Calculated properties

AlGaIn2O6 (P-6m2, #187) / PBEsol+D3 (remark: without LO-TO splitting) / ω_max(Γ): 735 cm-1
wurtzite Si0.5Ge0.5 / PBEsol / isotropic aggregate VP: 6.333 km s⁻¹ / isotropic aggregate VS: 3.786 km s⁻¹ / θD from elastic constants: 449.1 K
HfS2, two-dimensional (2D) nanosheet / PBEsol / valence band maximum below the vacuum level: 6.31 eV
SiSI2 (C2/m, #12) / vdW-DF / average volume per atom: 35.1 Å³/atom
Mg3CTe (Pm-3m, #221), +2.4% biaxial strain in the (001) plane / PBEsol (remark: doubtful) / average electronic part of the relative permittivity: 12.37
Y3Sc2AlN6 (Cm), -0.8% biaxial strain in the (100) plane / PBEsol / E_strain: 2.056 meV/atom / average in-plane stress (σxx + σyy)/2 (tensile > 0): -3.246 GPa
Pb2Pd (I4/mcm, #140) / PBE / average volume per atom: 24.7 Å³/atom [measured: volume = 22.95 Å³/atom (diffraction)]
Rb2PbO3 (Cmcm) / PBEsol / computed direct gap Eg,dir: 1.344 eV
SnMn3O (R-3m, #166) / PBE / average volume per atom: 13.6 Å³/atom
GaN (P63/mmc, #194) / LDA / hole eff. mass (directional harmonic avg.): 1.575 m_0 [measured: GaN (P63mc): hole mass = 0.6 m_e (density-of-states)]
hcp Ti / PBE / density of states within about 0.2 eV of the Fermi energy: 1.043 states/eV per atom / average electron speed at the Fermi level: 2.793 10⁵ m/s
cubic BaSi2 / PBEsol / bulk modulus B: 58 GPa [measured: BaSi2 (Pnma): bulk modulus = 27.94 GPa (powder, high-pressure X-ray diffraction)]